anatase TiO$_{2}$ (I4$_{1}$/amd), -2.4% uniaxial strain along [001]; PET-MAD-S 1.6 (machine-learned potential) (remark: without LO-TO splitting); highest phonon wavenumber at q = 0 (without LO–TO splitting): 588 1/cm [measured: unstrained TiO2 (anatase, I41/amd): highest zone-centre phonon = 639 cm⁻¹ (powder, Raman)]
CdHgSn2S4 (P3m1); PET-OMat-S (machine-learned potential) (remark: doubtful: it relaxed to a cell whose proportions differ from the given one's by over 8%); bulk modulus: 28 GPa
Ti (P6/mmm), at 12 GPa; DFT (r2SCAN); electronic DOS in a window of about ±0.2 eV centered on the Fermi energy: 0.792 states/eV per atom
MgZn$_{3}$O$_{4}$ (I$\bar{4}$2m), +1.5% biaxial strain in the (100) plane; HSE06@PBE; theoretical band gap E$_{g}$: 2.92 eV [measured: Mg0.25Zn0.75O (alloy, wurtzite, P63mc): band gap = 3.8 eV (film, 300 K, optical absorption)]
C (Fd$\bar{3}$m), +3% biaxial strain in the (001) plane, other dimensions held; hybrid DFT (HSE06); theoretical direct band gap: 6.317 eV [measured: unstrained C (Fd-3m): smallest direct gap = 7.3 eV (ultraviolet reflectance with Kramers-Kronig analysis)]
gamma-TiCu (P4/nmm); DFT (r2SCAN) (remark: doubtful: it includes the strain energy of another functional's geometry); E$_{form}$: -0.14 eV per atom [measured: formation enthalpy = -22.25 kJ/mol (calorimetry)]
Ni$_{3}$Sb (P6$_{3}$/mmc); LAK (remark: doubtful: it includes the strain energy of another functional's geometry); E$_{form}$: 0.00 eV per atom [measured: Ni3Sb (δ, Pmmn): formation enthalpy = -75.3 kJ/mol]
ZnGeO2 (Cmc21); TASK; theoretical band gap E$_{g}$: 2.33 eV